Computed values

When LiCaSn [P-6m2] is calculated with r²SCAN, with independent particles, the film's extinction coefficient k at 193 nm is 1.72 and the film's refractive index n at 193 nm is 0.77.
We ran PBEsol on Ti2NbSb [P4/mmm] and found that its bulk modulus is 141 GPa.
When Ba3NbAs3O [Pnma] is calculated with Boltzmann equation in r²SCAN+rVV10, the share of the lattice thermal conductivity that is tunnelling between modes at 300 K by the Boltzmann equation in r2SCAN is 6.58 %, the ratio of the best direction's lattice thermal conductivity to the worst's at 300 K by the Boltzmann equation in r2SCAN is 2.06, the lattice thermal conductivity in its worst direction at 300 K by the Boltzmann equation in r2SCAN is 1.36 W/(m K), the mean width of the phonons, as a share of their frequency, at 300 K by the Boltzmann equation in r2SCAN is 1.34 % and the mean lattice thermal conductivity at 300 K by the Boltzmann equation in r2SCAN is 2.11 W/(m K).
We ran r²SCAN on tetragonal TlInTe2 [I4/mcm] and found that its bulk modulus is 23 GPa. As measured, it has a bulk modulus of 19.4 GPa (tetragonal TlSe-type (B37), powder, high-pressure synchrotron XRD).
When Sr2TmNbO6 [Imm2] (gap: HSE06, wavelength: 193, thickness: 500) is calculated with r²SCAN with independent particles and HSE06's gap, the spread of the onset of absorption between polarisations is 0.23 eV, the absorption coefficient at 193 nm is 97.31 per μm, the limiting solar efficiency of a film 500 nm thick is 0.0 %, the electronic permittivity by independent particles is 3.98 and the Abbe number is 31.7.
We ran r²SCAN+rVV10 on MgSb3O6 [R-3] and found that its least plasma energy over polarisations is 0.71 eV, its ratio of the second-greatest to the greatest of the three principal plasma energies is 1, its share of sunlight that a flat surface absorbs is 79 %, its transmittance of daylight through a film 10 nm thick is 75 %, its plasmonic quality −ε1/ε2 at 633 nm is 0.00 and its reflectance at 633 nm is 18 %.
When the (10-11) facet of kotulskite (palladium monotelluride) [P63/mmc] is calculated with PBEsol, the surface energy is 0.53 J/m2.
We ran r²SCAN+U with independent particles and r²SCAN+U's gap on CuMg2V2O8 [P21/c] and found that its spread of the onset of absorption between polarisations is 0.35 eV, its electronic permittivity by independent particles is 4.84, its absorption coefficient at 589 nm is 0.00 per μm and its limiting solar efficiency of a film 50 nm thick is 3.3 %.
We ran r²SCAN on Nd3Ni2Sn7 [Cmmm] and found that its shear modulus is 42 GPa and its Young's modulus is 106 GPa.
We ran r²SCAN on tantalum oxynitride [C2/m] and found that its volume is 13.5 Å³/atom. Experiment gives it a volume of 13.51 Å³/atom (diffraction).
We ran a fit to the RPA's screening (on r²SCAN's bands) on rubidium rhodizonate [C2/m] and found that its inverse range of the screening is 1.29 Å⁻¹.
We ran r²SCAN on Ca3ZnO4 [P63mc] and found that its shear modulus is 30 GPa and its Young's modulus is 82 GPa.